First-principles data

formula  space group  case  measured  theory  remark  result
rock-salt VN  Fm-3m  on the lattice of VC  -  r²SCAN  -  total density of states (TDOS) at E_F 0.912 states/eV per atom; ⟨v_F⟩ 4.265 10⁵ m/s
CrLuB4  Pbam  -  -  GGA-PBE  -  magnetic moment per atom 0.0 μB per atom
MoW3S8  P-6m2  +3% biaxial strain in the (0001) plane  -  PBE+D3(BJ)  -  lattice constant a 3.246 angstrom; unit-cell parameter c 23.99 angstrom; calculated density 6.856 g/cm^3; mean nearest-neighbour distance 2.426 angstrom; minimum first-shell coordination distance d_min of Mo 2.422 angstrom; longest Mo–neighbour distance in the first coordination sphere 2.422 angstrom
Hg3S2Se  I-4m2  on the lattice of Cd3S2Se  -  DFT-LDA  doubtful  elastic constant C44 20.66 GPa; Poisson's ratio ν_H in the Hill approximation 0.408; longitudinal acoustic velocity (polycrystalline average) 3.250 km/s; speed of sound (shear waves, polycrystal) 1.283 km/s; Debye temperature from elastic constants 147.2 K
Sc2Ge2Te5  P-3m1  P-3m1 order with 29% unlike pairs  -  r²SCAN  -  calculated electronic band gap 0.7 eV
Mn4SrO6  P-4m2  -  -  PBE+U  -  heat of formation -2.0 eV/atom
MoW3S7Se  P3m1  -  -  SCAN  doubtful: it includes the strain energy of another functional's geometry  heat of formation -0.9 eV/atom
Dy3Fe20As6  Fm-3m  -  -  GGA-PBE  -  lattice constant a 11.78 angstrom
Hf3S2Se3Te  P3m1  +2.4% biaxial strain in the (0001) plane, other dimensions held  -  PBE+SOC  -  D(E) averaged from about 0.2 eV below to about 0.2 eV above E_F 0.113 states/eV per atom
WC-type NbN  -  at 2.5 GPa  NbN (P-6m2) at ambient pressure: volume = 10.44 Å³/atom (diffraction)  r²SCAN  -  mean atomic volume 11 Å³/atom
Ta2ScYO8  P2  +0.8% uniaxial strain along [010]  -  GGA-PBEsol  -  mean atomic volume 12 Å³/atom
SiGe  I-4m2  +3% uniaxial strain along [110]  -  GGA-PBEsol  -  strain averaged over the two transverse directions -0.773 %